Compound; Symmetry; System; measured; Functional; Result
zinc blende gallium antimonide; F4̄3m; -; shear modulus 35.4 GPa (zincblende, isotropic polycrystal average), Young's modulus 85 GPa (polycrystal, 298 K), C11 88.5 GPa (single crystal, 298 K, adiabatic), C12 40.4 GPa (single crystal, 298 K, adiabatic), C44 43.16 GPa (single crystal, 298 K), Poisson's ratio 0.3 (sphalerite); GGA-PBEsol; "modulus of rigidity (Hill average) 31.14 GPa; VRH Young's modulus 77.95 GPa; elastic constant C11 81.55 GPa; elastic constant C12 37.72 GPa; elastic constant C44 39.40 GPa; Poisson's ratio (Voigt–Reuss–Hill average) 0.252"
trigonal ZrWNbC₃; P3m1; -; -; PET-OMAD-S (machine-learned potential); "modulus of rigidity (Hill average) 156.6 GPa; VRH Young's modulus 396.4 GPa; elastic constant C11 473.8 GPa; elastic constant C12 167.4 GPa; elastic constant C13 204.8 GPa; elastic constant C33 439.0 GPa"
hexagonal GeSiC₂; P6̄m2; -; -; r2SCAN+rVV10; "modulus of rigidity (Hill average) 54.25 GPa; VRH Young's modulus 135.1 GPa; elastic constant C11 500.0 GPa; elastic constant C12 166.0 GPa; elastic constant C13 2.52 GPa"
trigonal Cd₂Mg₂S₃Te; P3m1; -; -; PET-OMat-S (machine-learned potential); "modulus of rigidity (Hill average) 15.43 GPa; VRH Young's modulus 41.67 GPa; elastic constant C11 67.18 GPa; elastic constant C12 36.51 GPa; elastic constant C13 35.14 GPa; elastic constant C33 68.90 GPa"
wurtzite indium nitride; P6₃mc; -; "C12 104 GPa (wurtzite, 300 K); InN (P63mc): C11 225 GPa (film, grazing-incidence inelastic x-ray scattering), C13 108 GPa (film, grazing-incidence inelastic x-ray scattering), C33 265 GPa (film, grazing-incidence inelastic x-ray scattering)"; GFN1-xTB (tight binding); "modulus of rigidity (Hill average) 28.55 GPa; VRH Young's modulus 76.22 GPa; elastic constant C11 118.8 GPa; elastic constant C12 57.00 GPa; elastic constant C13 52.35 GPa; elastic constant C33 131.1 GPa"
tetragonal Ge₃Si; P4̄m2; -; -; GFN1-xTB (tight binding); "modulus of rigidity (Hill average) 35.83 GPa; VRH Young's modulus 92.29 GPa; elastic constant C11 124.9 GPa; elastic constant C12 38.57 GPa; elastic constant C13 54.47 GPa; elastic constant C33 107.6 GPa"
2H-SiGe; -; -; -; PET-OMAD-S (machine-learned potential); "modulus of rigidity (Hill average) 47.14 GPa; VRH Young's modulus 117.4 GPa; elastic constant C11 143.6 GPa; elastic constant C12 50.16 GPa; elastic constant C13 34.60 GPa; elastic constant C33 166.8 GPa"
HfMoCN; P3m1; -; -; PET-OMAD-S (machine-learned potential); "modulus of rigidity (Hill average) 161.5 GPa; VRH Young's modulus 405.3 GPa; elastic constant C11 488.8 GPa; elastic constant C12 145.6 GPa; elastic constant C13 145.9 GPa; elastic constant C33 646.9 GPa"
monoclinic PbLa₂HfO₆; P2₁/c; -; -; MACE-MPA-0 (machine-learned potential); "modulus of rigidity (Hill average) 46.07 GPa; VRH Young's modulus 122.1 GPa; Poisson's ratio (Voigt–Reuss–Hill average) 0.325; longitudinal wave velocity of the polycrystalline aggregate 4.746 km s⁻¹; aggregate shear-wave velocity V_S 2.417 km s⁻¹; elastic Debye temperature θ_D 320.1 K"
rhombohedral Y₂ScGaO₆; R3; -; -; MACE-MPA-0 (machine-learned potential); "modulus of rigidity (Hill average) 62.23 GPa; VRH Young's modulus 164.7 GPa; elastic constant C11 267.9 GPa; elastic constant C12 136.0 GPa; elastic constant C13 102.3 GPa; elastic constant C33 204.8 GPa"
hexagonal TaNb₅N₆; P6̄m2; -; -; SevenNet-0 (machine-learned potential); "modulus of rigidity (Hill average) 87.54 GPa; VRH Young's modulus 240.0 GPa; elastic constant C11 374.6 GPa; elastic constant C12 267.2 GPa; elastic constant C13 261.1 GPa; elastic constant C33 476.8 GPa"
trigonal Ba₂SrTi₃O₉; P3m1; -; -; MACE-MPA-0+D3(BJ) (machine-learned potential); "modulus of rigidity (Hill average) 67.24 GPa; VRH Young's modulus 171.4 GPa; elastic constant C11 272.4 GPa; elastic constant C12 80.52 GPa; elastic constant C13 46.37 GPa; elastic constant C33 253.2 GPa"
rhombohedral Zn₅S₃SeTe; R3m; -; -; DFT-LDA; "modulus of rigidity (Hill average) 32.51 GPa; VRH Young's modulus 85.08 GPa; Poisson's ratio (Voigt–Reuss–Hill average) 0.309; longitudinal wave velocity of the polycrystalline aggregate 4.852 km s⁻¹; aggregate shear-wave velocity V_S 2.553 km s⁻¹"
monoclinic W₃GeSi₅; Cm; -; -; PET-OMAD-S (machine-learned potential); "modulus of rigidity (Hill average) 163.3 GPa; VRH Young's modulus 389.0 GPa; Poisson's ratio (Voigt–Reuss–Hill average) 0.191; longitudinal wave velocity of the polycrystalline aggregate 6.429 km s⁻¹; aggregate shear-wave velocity V_S 3.972 km s⁻¹; elastic Debye temperature θ_D 546.0 K"
rhombohedral In₄AlAs₂Sb₃; R3m; -; -; PET-OMAD-S (machine-learned potential); "modulus of rigidity (Hill average) 22.25 GPa; VRH Young's modulus 57.53 GPa; elastic constant C11 80.03 GPa; elastic constant C12 30.39 GPa; elastic constant C13 27.37 GPa; elastic constant C33 86.57 GPa"
rhombohedral SnSi₄C₅; R3m; -; -; PET-OMat-S (machine-learned potential); "modulus of rigidity (Hill average) 151.5 GPa; VRH Young's modulus 354.4 GPa; elastic constant C11 394.0 GPa; elastic constant C12 74.97 GPa; elastic constant C13 51.40 GPa; elastic constant C33 467.1 GPa"
orthorhombic SnSiO₄; Cmmm; -; -; DFT-LDA; "modulus of rigidity (Hill average) 133.7 GPa; VRH Young's modulus 342.7 GPa; Poisson's ratio (Voigt–Reuss–Hill average) 0.282; longitudinal wave velocity of the polycrystalline aggregate 8.592 km s⁻¹; aggregate shear-wave velocity V_S 4.736 km s⁻¹"
wurtzite beryllium selenide; -; -; -; PBE+D2; "modulus of rigidity (Hill average) 56.41 GPa; VRH Young's modulus 137.9 GPa; elastic constant C11 163.2 GPa; elastic constant C12 49.10 GPa; elastic constant C13 32.08 GPa"
fcc iridium; Fm3̄m; -; shear modulus 209.7 GPa, Young's modulus 528 GPa (fcc), C11 600 GPa (fcc, 298 K, adiabatic), C12 242 GPa (fcc, 298 K), C44 256 GPa (fcc, 298 K), Poisson's ratio 0.26; PET-MAD-S 1.6 (machine-learned potential); "modulus of rigidity (Hill average) 180.8 GPa; VRH Young's modulus 444.2 GPa; elastic constant C11 471.1 GPa; elastic constant C12 173.7 GPa; elastic constant C44 205.9 GPa; Poisson's ratio (Voigt–Reuss–Hill average) 0.229"
cubic perovskite barium stannate; -; -; shear modulus 99.9 GPa (ceramic, 298 K, 95% dense), Young's modulus 244 GPa (cubic, ceramic, 298 K, about 95% dense); r²SCAN; "modulus of rigidity (Hill average) 102.3 GPa; VRH Young's modulus 252.4 GPa; elastic constant C11 291.7 GPa; elastic constant C12 90.47 GPa; elastic constant C44 103.5 GPa"
cubic perovskite strontium titanate; -; constrained to the BaTiO₃ lattice; "unstrained SrTiO3 (Pm-3m): Young's modulus 285 GPa, C11 318.1 GPa (single crystal, 293 K, ultrasonic), C44 123.6 GPa (single crystal, 293 K, ultrasonic); unstrained SrTiO3 (cubic perovskite, Pm-3m): shear modulus 117 GPa; unstrained SrTiO3 (cubic, Pm-3m): C12 105 GPa"; GGA-PBE; "modulus of rigidity (Hill average) 89.80 GPa; VRH Young's modulus 217.8 GPa; elastic constant C11 231.3 GPa; elastic constant C12 73.93 GPa; elastic constant C44 98.06 GPa"
tetragonal Fe₂CoNi; P4/mmm; -; -; MEAM (force field); "modulus of rigidity (Hill average) 57.42 GPa; VRH Young's modulus 156.9 GPa; elastic constant C11 211.6 GPa; elastic constant C12 191.9 GPa; elastic constant C13 183.6 GPa; elastic constant C33 226.5 GPa"
rhombohedral ScGaO₃; R3c; constrained to the InGaO₃ lattice; -; GGA-PBEsol; "modulus of rigidity (Hill average) 70.06 GPa; VRH Young's modulus 182.2 GPa; elastic constant C11 283.5 GPa; elastic constant C12 134.4 GPa; elastic constant C13 83.40 GPa"
tetragonal ScInN₂; P4/mmm; -; -; RPBE; "modulus of rigidity (Hill average) 107.6 GPa; VRH Young's modulus 266.3 GPa; elastic constant C11 342.3 GPa; elastic constant C12 58.08 GPa; elastic constant C13 115.5 GPa"
cubic BaSrHf₂O₆; Fm3̄m; -; -; DFT-LDA; "modulus of rigidity (Hill average) 110.6 GPa; VRH Young's modulus 276.3 GPa; Poisson's ratio (Voigt–Reuss–Hill average) 0.249; longitudinal wave velocity of the polycrystalline aggregate 6.358 km s⁻¹; aggregate shear-wave velocity V_S 3.674 km s⁻¹; elastic Debye temperature θ_D 506.9 K"
tetragonal LuCo₂SnGe; I4mm; -; -; PET-OMat-S (machine-learned potential); "modulus of rigidity (Hill average) 48.03 GPa; VRH Young's modulus 125.4 GPa; elastic constant C11 156.3 GPa; elastic constant C12 85.45 GPa; elastic constant C13 81.34 GPa; elastic constant C33 156.5 GPa"
WC-type NbN; P-6m2; -; "NbN (hexagonal epsilon, P63/mmc): shear modulus 201 GPa (ceramic, 300 K, ultrasonic measurements); NbN (phase not stated): Young's modulus 493 GPa"; PET-MAD-S 1.6 (machine-learned potential); "modulus of rigidity (Hill average) 195.6 GPa; VRH Young's modulus 468.5 GPa; elastic constant C11 486.1 GPa; elastic constant C12 137.1 GPa; elastic constant C13 112.8 GPa; elastic constant C33 637.5 GPa"
orthorhombic CuCo₃; Cmmm; -; -; MACE-MPA-0 (machine-learned potential); "modulus of rigidity (Hill average) 91.00 GPa; VRH Young's modulus 236.5 GPa; Poisson's ratio (Voigt–Reuss–Hill average) 0.300; longitudinal wave velocity of the polycrystalline aggregate 5.968 km s⁻¹; aggregate shear-wave velocity V_S 3.192 km s⁻¹; elastic Debye temperature θ_D 474.8 K"
sodalite-type Cd₄Al₆O₁₂S; -; -; -; GGA-PBE; "modulus of rigidity (Hill average) 33.78 GPa; VRH Young's modulus 90.86 GPa; elastic constant C11 133.9 GPa; elastic constant C12 79.32 GPa; elastic constant C44 38.96 GPa"
hexagonal ZrTaN₂; P6̄; -; -; SevenNet-l3i5 (machine-learned potential); "modulus of rigidity (Hill average) 104.4 GPa; VRH Young's modulus 277.6 GPa; elastic constant C11 404.4 GPa; elastic constant C12 254.4 GPa; elastic constant C13 149.1 GPa; elastic constant C33 525.4 GPa"
orthorhombic Be₂Cd₄SeTe₅; Pmm2; -; -; PET-MAD-S 1.6 (machine-learned potential); "modulus of rigidity (Hill average) 19.48 GPa; VRH Young's modulus 51.15 GPa; Poisson's ratio (Voigt–Reuss–Hill average) 0.313; longitudinal wave velocity of the polycrystalline aggregate 3.591 km s⁻¹; aggregate shear-wave velocity V_S 1.874 km s⁻¹; elastic Debye temperature θ_D 201.9 K"
trigonal MgCdZn₂O₄; P3m1; -; -; MACE-MPA-0 (machine-learned potential); "modulus of rigidity (Hill average) 32.41 GPa; VRH Young's modulus 88.54 GPa; elastic constant C11 152.6 GPa; elastic constant C12 85.06 GPa; elastic constant C13 84.14 GPa; elastic constant C33 181.9 GPa"